GGA-PBE predicts that tetragonal La2RuAlO6 [P4/mmm, No. 123] (remark: doubtful) has a largest spin moment on one atom of 0.515 μB.

GGA-PBEsol predicts that orthorhombic chromium sulfide bromide [Pmmn, No. 59] (at 6 GPa) has a largest spin moment on one atom of 2.735 μB. In the lab, CrSBr (orthorhombic FeOCl-type, Pmmn) at ambient pressure shows an ordered moment of 3.09 μB (for Cr, 1.8 K, neutron powder diffraction).

r2SCAN meta-GGA gives monoclinic Ca6Y2Co4O15 [C2, No. 5] a largest spin moment on one atom of 2.950 μB.

GGA-PBEsol gives cubic LiFeF3 [P2_13, No. 198] a largest spin moment on one atom of 3.403 μB.

GGA-PBE predicts that BaCaFeNbO6 [F-43m] (on the lattice of SrCaFeNbO6) has a largest spin moment on one atom of 2.467 μB.

PBE+U predicts that EuNi5P3 [Cmcm] has a largest spin moment on one atom of 6.680 μB.

r2SCAN meta-GGA predicts that tetragonal PtFe6Ge2O9 [I-42m, No. 121] has a largest spin moment on one atom of 3.740 μB.

r2SCAN meta-GGA gives orthorhombic Lu3VO7 [C222_1, No. 20] a largest spin moment on one atom of 0.000 μB.

GGA-PBE predicts that an isolated sheet of CrAlBr6 (on the lattice of CrFeBr6) has a largest spin moment on one atom of 2.967 μB.

r2SCAN meta-GGA predicts that tetragonal La2ScTiO6 [P4/mmm, No. 123] (at 4.5 GPa) (remark: doubtful) has a largest spin moment on one atom of 0.517 μB.

r2SCAN meta-GGA gives rhombohedral Rb2Ni3ZrF12 [R-3m, No. 166] a largest spin moment on one atom of 1.760 μB.

HSE06 hybrid DFT gives trigonal HfVSSe3 [P3m1, No. 156] a largest spin moment on one atom of 1.414 μB.

r2SCAN meta-GGA gives orthorhombic KNaNiF4 [Fmm2, No. 42] (+2% biaxial strain in the (110) plane) a largest spin moment on one atom of 1.706 μB, an energy relative to the unstrained cell of 2.510 meV/atom and a mean in-plane stress, positive in tension of 1.758 GPa.

mBJ predicts that trigonal CdMnTe2 [P3m1, No. 156] (remark: not the ground state) has a largest spin moment on one atom of 4.408 μB.

GGA-PBE predicts that Li10Ca3Fe2 [P63/mmc] has a largest spin moment on one atom of 2.670 μB.

WC predicts that rhombohedral Cd4MnS5 [R3m, No. 160] (-2% biaxial strain in the (0001) plane) has a largest spin moment on one atom of 4.579 μB, an energy relative to the unstrained cell of 5.837 meV/atom and a mean in-plane stress, positive in tension of -1.949 GPa.

HSE06 hybrid DFT gives tetragonal Sr2TiRuO6 [I4/m, No. 87] (+2.4% biaxial strain in the (001) plane) a largest spin moment on one atom of 1.494 μB.

GGA-PBE gives monoclinic MnCoCl2Br2 [C2/m, No. 12] (remark: not the ground state) a largest spin moment on one atom of 4.316 μB.

r2SCAN meta-GGA gives tetragonal CsBa2V3O10 [P4/mmm, No. 123] a largest spin moment on one atom of 0.010 μB.

PBE+U gives orthorhombic KAgVO3 [Cmcm, No. 63] a largest spin moment on one atom of 1.070 μB.

HSE03 predicts that hexagonal Mo3ReS8 [P-6m2, No. 187] (+3% biaxial strain in the (0001) plane) has a largest spin moment on one atom of 0.579 μB.

PBE+U gives EuCo10Si2 [P4/nmm] a largest spin moment on one atom of 6.680 μB.

PBE+U gives orthorhombic Cr2Fe3O8 [Cmce, No. 64] a largest spin moment on one atom of 4.260 μB.

PBE+U predicts that trigonal Ba3Sr2Cr5O14 [P-3m1, No. 164] has a largest spin moment on one atom of 2.860 μB.

r2SCAN meta-GGA gives BaCoV3O10 [P-1] a largest spin moment on one atom of 2.880 μB.

r2SCAN meta-GGA gives orthorhombic FeAs2O6 [Pmna, No. 53] a largest spin moment on one atom of 3.670 μB.

GGA-PBEsol predicts that PtNi4 [C2/m] (spins alternating (010) planes) has a largest spin moment on one atom of 0.000 μB and an energy relative to the ferromagnetic start of 45.04 meV per Ni atom.

DFT-LDA predicts that RhPt2Pd2Au3 [P2/m] (-3% biaxial strain in the (001) plane, other dimensions held) (remark: doubtful) has a largest spin moment on one atom of 0.000 μB.

LAK predicts that tetragonal EuGaAl3 [I-4m2, No. 119] (+2% biaxial strain in the (001) plane) has a largest spin moment on one atom of 6.411 μB.

PBEsol+U gives BaFe2P2Cl2 [C2/m] a largest spin moment on one atom of 2.598 μB.

r2SCAN meta-GGA gives β-Fe2PO5 (-0.5% uniaxial strain along [110]) a largest spin moment on one atom of 3.899 μB, an energy relative to the unstrained cell of 0.200 meV/atom and a uniaxial stress, positive in tension of -1.034 GPa. When unstrained Fe2PO5 (Pnma) is measured, the ordered moment is 4.22 μB (for Fe, the larger of two iron sites, at 12.1 K).

PBE+U predicts that rhombohedral Ag7VO6 [R3, No. 146] has a largest spin moment on one atom of 0.000 μB.